Simulation summary

Within rVV10, cubic Sc2O3 (Ia-3) is found to have a volume of 12.2 Å³ per atom. In experiments on it, the volume is 11.96 Å³/atom (diffraction).

Within PBE+U, Li2Mo2O5(SeO3)2 (Pmn21) is found to have a volume of 13.8 Å³ per atom.

Within B3LYP, matlockite-type SrClF is found to have a volume of 20.7 Å³ per atom. In the lab, SrClF (P4/nmm) shows a volume of 19.74 Å³/atom (diffraction).

Within HSE06+D3, SrGa2S4 (Fddd) is found to have a volume of 22.5 Å³ per atom.

CaTiSiO5 (C2/c) was studied in revTPSS, where its volume equals 11.6 Å³ per atom. Experiment gives it a volume of 11.43 Å³/atom (diffraction).

Within LDA, brucite Mg(OH)2 (P-3m1) is found to have a volume of 7.4 Å³ per atom. Measurements on Mg(OH)2 (P-3m1) find a volume of 8.15 Å³/atom (diffraction).

Within PBE, Rb3Ta2AsS11 (Cc) is found to have a volume of 28.7 Å³ per atom. In the lab, Rb3Ta2AsS11 (Cc) shows a volume of 25.67 Å³/atom (100 K, diffraction).

Within AM05, Nb2C (Pnma) is found to have a volume of 13.7 Å³ per atom.

Zr2Ga (I4/mcm) was studied in MACE-MPA-0 (a learned potential that was trained on PBE), at its own relaxed structure and not DFT's, where its volume equals 20.3 Å³ per atom. When Zr2Ga (I4/mcm) is measured, the volume is 20.39 Å³/atom (diffraction).

CsCl-type TmCd (Pm-3m) was studied in HSE06, where its volume equals 25.1 Å³ per atom. In the lab, it shows a volume of 24.21 Å³/atom (diffraction).

Within r2SCAN+D4, Pb2(VO)3(SeO3)5 (Pnma) is found to have a volume of 14.5 Å³ per atom. In the lab, it shows a volume of 14.74 Å³/atom (293 K, diffraction).

CsBi4Te6 (C2/m) was studied in PBEsol, where its volume equals 36.1 Å³ per atom. In the lab, it shows a volume of 36.49 Å³/atom (293 K, diffraction).

FeB-type TiSi was studied in rev-vdW-DF2, where its volume equals 14.8 Å³ per atom.

Within revPBE, Nb4AlC3 MAX phase is found to have a volume of 13.2 Å³ per atom.

K2Mn(SO4)2·2H2O (P-1) was studied in rev-vdW-DF2, where its volume equals 11.8 Å³ per atom. In experiments on it, the volume is 11.94 Å³/atom (diffraction).

C14 ZrAl2 (P63/mmc) was studied in LDA, where its volume equals 16.9 Å³ per atom.

Na2In2GeSe6 (Cc) was studied in r2SCAN0, where its volume equals 29.1 Å³ per atom. In the lab, it shows a volume of 28.33 Å³/atom (293 K, diffraction).

Within PBEsol, γ′-Ni3Al (Pm-3m) is found to have a volume of 10.9 Å³ per atom.

Rb2CuCl4 (Cmce) was studied in AM05, where its volume equals 29.1 Å³ per atom. Experimentally, it has a volume of 28.70 Å³/atom (diffraction).

Within optB86b-vdW, Nd2Te3 (Pnma) is found to have a volume of 32.2 Å³ per atom. As measured, it has a volume of 31.72 Å³/atom (153 K, diffraction).

LaCuOTe (P4/nmm) was studied in HSE06, where its volume equals 20.5 Å³ per atom.

RhSb3 (Im-3) was studied in optB88-vdW, where its volume equals 25.9 Å³ per atom. When it is measured, the volume is 24.59 Å³/atom (diffraction).

Within vdW-DF-cx, cubic Laves phase HfZn2 is found to have a volume of 15.8 Å³ per atom. Experimentally, it has a volume of 16.34 Å³/atom (diffraction).

Within LAK, BaMnO3 (P63mc) is found to have a volume of 14.0 Å³ per atom. In the lab, BaMnO3 (P63/mmc) shows a volume of 13.03 Å³/atom (diffraction).